First-principles data

According to r2SCAN, Sr6Fe(CN2)2N3 (P21212) has a theoretical density of 4.16 g/cm³, a decomposition energy (negative if stable) of -2 meV/atom and a crystal binding energy relative to isolated atoms of 4.87 eV atom⁻¹. At the G0W0 with spin-orbit coupling level, Mg2GaSbN4 (Pc, monoclinic) shows a computed band gap Eg of 3.26 eV. According to r²SCAN+U, Rb2V3O8 (P4bm, tetragonal) has an elastic shear modulus of 21 GPa and a Young's modulus of elasticity of 55 GPa. According to HSE06, LiNbO3-type zinc metastannate has a magnetic moment of 0.00 μB per atom. According to r²SCAN+rVV10, Ag2TeSe2 (C2/m, monoclinic) has a ratio of the second-largest to the largest principal plasma energy of 0.88, a flat-surface solar absorptance of 57 %, a visible light transmittance of a film 200 nm thick of 0.00 %, a −ε′/ε″ (555 nm) of 0.00, a reflectance (555 nm) of 46 % and a reflectance contrast between polarisations at 555 nm of 39 points. At the r²SCAN+U level, Cr2F5 (chromium(II,III) fluoride) (C2/c, monoclinic) shows a ΔHf of -2.89 eV atom⁻¹. At the r2SCAN level, the (101) surface of MnNi6Ge (P4/mmm) shows a WF of 4.39 eV. According to r2SCAN, Ti4Fe (I4/m, tetragonal) has an elastic shear modulus of 48 GPa and a Young's modulus of elasticity of 126 GPa. At the HSE06 level, Ba3MoN3 (P63/m, hexagonal) shows a mean free path above which phonons carry half of the heat at room temperature (Boltzmann transport, HSE06) of 40.0 nm and a 4-phonon scattering normalised by total scattering for heat-transporting modes at room temperature (phonon Boltzmann equation, HSE06 hybrid DFT) of 11.1 %. According to r2SCAN, Ti2CuIn (I4/mmm) has a ΔHf of -0.19 eV atom⁻¹. According to r²SCAN+rVV10, Sn2TeS2 (Ama2) has a compression modulus of 28 GPa. At the r²SCAN+rVV10 level, Ba2InSbO6 (Fm-3m) shows a compression modulus of 155 GPa. According to vdW-DF3-opt2, InSbS4 (P2/m, monoclinic) has a magnetic moment of 0.00 μB per atom. At the r²SCAN+rVV10 level, Sb2TeBr (R-3m, rhombohedral) shows a magnetic moment of 0.00 μB per atom. At the r2SCAN level, 6H-BaFeO3 shows a compression modulus of 143 GPa. In the lab, BaFeO3 (Pm-3m) shows a bulk modulus of 120 GPa (powder X-ray diffraction in a diamond-anvil cell to 50 GPa). At the strained cells' stresses (r²SCAN) level, pyroxene-type BiGaO3 shows an input longitudinal modulus for the AMSET calculation of 152 GPa.